Simulation summary

Compound; Symmetry; System; Method; Remark; Result; observed
Al₂CuMn; P4/mmm; (103)-oriented surface; r²SCAN; -; surface energy 1.53 J/m²; -
tetragonal Cr₂CuO₄; I4₁/amd; -; r2SCAN+U+rVV10; the magnetic order is undecided; "largest atomic moment 2.41 μB; magnetisation 0.82 T; lead of parallel spins over the best other order -91 meV per magnetic atom"; ordered moment = 2.61 μB (for Cr, the total of its ferrimagnetic and antiferromagnetic components, at 2 K, by neutron diffraction, on a powder), saturation moment per atom = 0.071 μB (tetragonally distorted normal spinel)
GeNiO₂; P2₁/c; -; r2SCAN+U; -; theoretical least direct gap 2.49 eV; -
LiFe4Ni15; P4/mmm; -; r²SCAN; -; "shear modulus 99 GPa; Young's modulus 254 GPa"; -